Computed values

| formula | space group | case | experiment | theory | result |
|---|---|---|---|---|---|
| MoNb | Pm-3m, #221 | - | - | PBEsol | volume 16.3 Å³/atom |
| CSi | Amm2, #38 | +1% biaxial strain in the (001) plane | unstrained CSi (R3m): volume = 10.33 Å³/atom (diffraction) | Tersoff (force field) | volume 10.9 Å³/atom |
| B3C3Ce | R3m, #160 | -3% biaxial strain in the (0001) plane | - | r2SCAN | theoretical band gap 0.00 eV |
| Ag2GaLuO4 | C2/m, #12 | - | - | PBE | volume 14.2 Å³/atom |
| HfMoSe3Te | P3m1, #156 | - | - | rev-vdW-DF2 | density of states within about 0.2 eV of the Fermi level 0.378 states/eV per atom |
| ZrTa5C6 | P-3m1 | - | - | PBEsol | formation energy -0.74 eV/atom |
| Ti4CoIr3Sb4 | P-43m | - | - | MACE-MPA-0 (machine-learned potential) | volume 19.0 Å³/atom |
| SSe2Sn3 | Cmmm, #65 | +1.2% shear strain between [100] and [001] | - | PBEsol | energy relative to the unstrained cell 0.208 meV/atom; shear stress 0.217 GPa |
| AgNb | R-3m, #166 | - | - | r2SCAN | formation energy 0.31 eV/atom |
| GaP | R-3m, #166 | - | GaP (sphalerite): band gap = 2.3 eV | HSE06@PBE | theoretical band gap 1.40 eV |
| Ag3Mn2Na11O9 | P3, #143 | - | - | PBE+U | formation energy -1.33 eV/atom |
| CdSc2SnO6 | P-6m2 | - | - | SevenNet-l3i5 (machine-learned potential) | lowest optical phonon at the zone centre (negative if imaginary) -202.3 cm⁻¹ |
| hexagonal Co2Ge | P6_3/mmc, #194 | at 4.5 GPa | - | PBEsol | volume 10.8 Å³/atom |
| Ag3Mg | Pm-3m, #221 | on the lattice of MgPd3 | - | PBE | bulk modulus 151 GPa |
| CaB2PtO6 | R-3 | +1.5% biaxial strain in the (10-10) plane | - | SevenNet-l3i5 (machine-learned potential) | energy relative to the unstrained cell 2.844 meV/atom; mean in-plane stress, positive in tension 2.727 GPa |
| scheelite-type O4SrW | - | -3% biaxial strain in the (001) plane | - | WC | theoretical band gap 4.37 eV |
| Rb2WO4 | Fd-3m | - | - | PBE | formation energy -2.14 eV/atom |
| InNiPZn | P3m1, #156 | - | - | SevenNet-0 (machine-learned potential) | elastic constant C11 87.57 GPa; elastic constant C12 54.22 GPa; elastic constant C13 45.06 GPa; elastic constant C33 64.45 GPa; elastic constant C44 -613.4 GPa |
| Ba2CdGeO5 | Pmm2, #25 | - | - | r2SCAN | lattice constant a 4.068 Å; lattice constant b 8.458 Å; lattice constant c 4.413 Å; density 5.902 g/cm³; mean distance to the nearest neighbour 2.115 Å |
| CaSi2 | I4_1/amd, #141 | - | - | r2SCAN | density of states within about 0.2 eV of the Fermi level 0.248 states/eV per atom; energy relative to the R-3m (form 1) structure 25.93 meV/atom |
| ScTaNb2Mn2 | Imm2 | - | - | PBE | density of states within about 0.2 eV of the Fermi level 0.728 states/eV per atom |
| AuGaTe2 | R-3m, #166 | - | - | PBE | formation energy -0.14 eV/atom |
| N2ZnZr | Ima2, #46 | - | - | PET-MAD-S 1.6 (machine-learned potential) | volume 17.8 Å³/atom |
| Ni2GeSi | Pmn21 | -1% uniaxial strain along [010] | - | PW91 | theoretical band gap 0.00 eV |